First-principles data

formula, space group, case, observed, functional, remark, result
barium copper oxide BaCuO4, P-1, -, -, PBEsol, -, bulk modulus B 54 GPa
Mg2SiO4, Fd-3m, +1% biaxial strain in the (110) plane, "unstrained Mg2SiO4 (forsterite, Pnma): band gap = 7.8 eV", CAM-B3LYP, -, theoretical direct band gap 10.24 eV
intermetallic Mn2CoAl, F-43m, -, -, PET-OMat-S+D3(BJ) (machine-learned potential), -, atomic volume 11 Å^3/atom
intermetallic V2Ni2PtPd, Pmm2, -0.5% (100) biaxial strain, -, PBEsol, without LO-TO splitting, highest optical phonon frequency at Γ 279 cm^-1
cesium borohydride, F-43m, -, "CsBH4 (Fm-3m): highest zone-centre phonon = 2287 cm⁻¹ (powder, 295 K, Raman)", PBEsol, without LO-TO splitting, highest optical phonon frequency at Γ 2321 cm^-1
ZnHg5Se2Te4, Cm, under 2 GPa pressure, -, PBEsol, -, lowest zone-center optical phonon frequency (negative if imaginary) 10.83 cm^-1
La2AgAuIn2Ga4, C2, -, -, rev-vdW-DF2, doubtful: it includes the strain energy of another functional's geometry, formation energy from the elements -0.5 eV atom⁻¹
yttrium disilicide, P6/mmm, -, "a = 3.83, c = 4.14 Å (diffraction), density = 4.265 g/cm³ (hexagonal, X-ray)", r²SCAN, -, length of lattice vector a 4.081 angstrom; lattice constant c 3.981 angstrom; crystal density 4.195 g/cm3; average nearest-neighbor distance ⟨dNN⟩ 2.599 angstrom; shortest Si–neighbor distance in the first coordination shell 2.356 angstrom; distance from silicon to the furthest atom in its first coordination sphere 2.356 angstrom
intermetallic Rh2AuAl, P4/mmm, -, -, HISS, without LO-TO splitting, highest optical phonon frequency at Γ 256 cm^-1
intermetallic GdPd2In, Fm-3m, +2% (001) biaxial strain, -, BEEF-vdW, -, lowest zone-center optical phonon frequency (negative if imaginary) 66.06 cm^-1
Ga3BP4, Amm2, -, -, HISS, -, theoretical direct band gap 1.975 eV
CuAgZnSiSe4, I-4, -, -, r²SCAN, -, directionally averaged hole effective mass (harmonic mean) 0.300 m_0; highest Gamma-point phonon wavenumber of the calculated cell 399.0 cm^-1; energy relative to the composition-weighted average of Cu2ZnSiSe4 and Ag2ZnSiSe4 in their I-42m forms 10.18 meV/atom